Simulation summary

| formula | space group | system | theory | theoretical widest DOS gap near the Fermi level EF [eV] | theoretical energy of the lowest unoccupied state relative to the highest occupied state [eV] | lab value |
|---|---|---|---|---|---|---|
| InGa2P3 | I-4m2 | neutral O_i, 30-atom cell | r2SCAN+D3(BJ) | 1.508 | 1.508 | - |
| PbCdSeTe | R3m | under -0.5% of biaxial strain in the (0001) plane | PBE0@PBE | 1.062 | 1.062 | - |
| B2O3-I | - | - | HSE06@PBE | 8.523 | 8.523 | band gap 9.0 eV (α, hexagonal) |
| GaAlO3 | R32 | - | HSE06 | 5.565 | 5.565 | GaAlO3 (alloy, R-3c): band gap 6.45 eV (film, XPS energy-loss onset) |
| zhangpeishanite (BaFCl) | - | - | PBE+D3(BJ) | 5.439 | 5.439 | - |
| ordered GaSe0.25S0.75 | P3m1 | - | PBE0@PBE | 2.793 | 2.793 | - |
| AlSb | P3m1 | under -0.75% of biaxial strain in the (0001) plane | LDA | 1.121 | 1.121 | unstrained AlSb (phase not stated): band gap 1.6 eV (indirect, conduction minimum at X) |
| AuCuO | Cmme | neutral V_O, 24-atom cell | TPSS | 0.594 | 0.594 | - |